Simulation summary

With HSE06 hybrid DFT, we obtain for ZnY2S4 in #62 a calculated least direct gap of 3.38 eV and a calculated band gap with spin-orbit coupling of 3.36 eV.
Calculations on Ca2Ba3Si2N6 in #15 with HSE06 hybrid DFT yield a calculated least direct gap of 2.81 eV, a density of 4.72 g/cm³ and an energy above competing phases of -30 meV/atom.
Calculations on RhBi5Ag18Se18 in #1 with HSE06 hybrid DFT yield a calculated least direct gap of 0.63 eV.
Calculations on LiVMoO6 in Cm with HSE06 hybrid DFT yield a calculated least direct gap of 4.42 eV, a density of 3.90 g/cm³ and an energy above competing phases of 32 meV/atom.
With HSE06 hybrid DFT, we obtain for SnBeCu2Te4 in #82 a calculated least direct gap of 0.98 eV.
With HSE06 hybrid DFT, we obtain for ZnN2H4Te in #4 a calculated least direct gap of 3.34 eV.
With HSE06 hybrid DFT, we obtain for SnBi2Se4 in #166 a calculated least direct gap of 0.94 eV and a calculated band gap with spin-orbit coupling of 0.34 eV.
Calculations on Hg3Mg8PbS12 in #1 with r2SCANh yield a calculated least direct gap of 2.51 eV, a calculated band gap with spin-orbit coupling of 2.18 eV, a density of 3.98 g/cm³ and an energy above competing phases of 62 meV/atom.
As measured, TaSrO2N (I4/mcm) has a band gap of 2.1 eV (tetragonal perovskite, powder, diffuse reflectance). Calculations on perovskite TaSrO2N in #140 with HSE06 hybrid DFT yield a calculated least direct gap of 2.05 eV.
Experimentally, SrO (Fm-3m) has a smallest direct gap of 5.79 eV (at X, at an unstated temperature, by optical measurements, on a single crystal). Calculations on SrO in #221 with HSE06 hybrid DFT yield a calculated least direct gap of 4.38 eV.
With HSE06 hybrid DFT, we obtain for Sr4CN4 in #62 a calculated least direct gap of 2.27 eV.
With HSE06 hybrid DFT, we obtain for HfC2N4 in #60 a calculated least direct gap of 3.85 eV.
Calculations on Ba2SrP2O8 in #166 with HSE06 hybrid DFT yield a calculated least direct gap of 7.20 eV.
Calculations on CdBe4Te5 in I-4 with HSE06 hybrid DFT yield a calculated least direct gap of 3.30 eV and a calculated band gap with spin-orbit coupling of 2.54 eV.
Experiment gives Ag2GeS3 (Cmc21) a smallest direct gap of 2.13 eV (powder, UV-vis diffuse reflectance) and a band gap of 1.98 eV (optical absorption edge). With HSE06 hybrid DFT, we obtain for Ag2GeS3 in Cc a calculated least direct gap of 2.17 eV and a calculated band gap with spin-orbit coupling of 2.04 eV.
Calculations on Ga3AgAs2Te2 in #115 with HSE06 hybrid DFT yield a calculated least direct gap of 0.76 eV and a calculated band gap with spin-orbit coupling of 0.60 eV.
Calculations on Cu2Sr4O7 in #14 with r2SCAN+U yield a calculated least direct gap of 1.15 eV.
With HSE06 hybrid DFT, we obtain for InZnAgSe3 in #20 a calculated least direct gap of 1.25 eV and a calculated band gap with spin-orbit coupling of 1.17 eV.
Calculations on kesterite SnZnAg2Te4 with HSE06 hybrid DFT yield a calculated least direct gap of 0.88 eV and a calculated band gap with spin-orbit coupling of 0.65 eV.
As measured, Al2Sr2SiO7 (tetragonal, P-421m) has an optical gap of 5.72 eV (powder, host absorption edge, undoped, diffuse reflectance). Calculations on Sr-gehlenite (Al2Sr2SiO7) in #35 with HSE06 hybrid DFT yield a calculated least direct gap of 6.00 eV, a calculated band gap with spin-orbit coupling of 5.85 eV, a density of 3.76 g/cm³ and an energy above competing phases of 22 meV/atom.
With HSE06 hybrid DFT, we obtain for Ba2ThS4 in Pbam a calculated least direct gap of 3.42 eV and a calculated band gap with spin-orbit coupling of 3.37 eV.
When PbTe (Fm-3m) is measured, the smallest direct gap is 0.32 eV (rocksalt, 300 K) and the band gap is 0.19 eV (rock salt, 4 K, earlier experiment). With HSE06 hybrid DFT, we obtain for rock-salt PbTe in Fm-3m a calculated least direct gap of 1.12 eV and a calculated band gap with spin-orbit coupling of 0.16 eV.
Calculations on CuYBaS3 in #63 with HSE06 hybrid DFT yield a calculated least direct gap of 2.40 eV, a density of 4.61 g/cm³ and an energy above competing phases of -58 meV/atom.
With HSE06 hybrid DFT, we obtain for Zr2Ca2O5Cl2 in #139 a calculated least direct gap of 5.96 eV and a calculated band gap with spin-orbit coupling of 5.59 eV.
With PBE0, we obtain for Pb8Ge7MoF48 in P-1 a calculated least direct gap of 3.26 eV, a density of 5.06 g/cm³ and an energy above competing phases of -1 meV/atom.
With r2SCAN+rVV10, we obtain for Nb3Sb2Te5 in #221 (nonmagnetic calculation) a calculated least direct gap of 0.70 eV.
Calculations on Na4AgCl5 in Immm with HSE06 hybrid DFT yield a calculated least direct gap of 4.73 eV.
In experiments on ZnCu2SiSe4 (Pmn21), the smallest direct gap is 2.35 eV (wurtz-stannite, 300 K) and the band gap is 2.35 eV (roughly, a direct gap, at room temperature, by electrolyte electroreflectance, on a single crystal). Calculations on wurtzstannite ZnCu2SiSe4 with HSE06 hybrid DFT yield a calculated least direct gap of 1.72 eV and a calculated band gap with spin-orbit coupling of 1.68 eV.
With HSEsol, we obtain for clinopyroxene ZnCaGe2O6 a calculated least direct gap of 4.70 eV, a density of 4.93 g/cm³ and an energy above competing phases of 25 meV/atom.
Calculations on BaCaC2O6 in #150 with HSE06 hybrid DFT yield a calculated least direct gap of 6.10 eV.
Calculations on BiAsSe3 in R3m with HSE06 hybrid DFT yield a calculated least direct gap of 0.59 eV and a calculated band gap with spin-orbit coupling of 0.28 eV.
Calculations on Ba2CdGe2O7 in P-421m with HSE06 hybrid DFT yield a calculated least direct gap of 4.79 eV.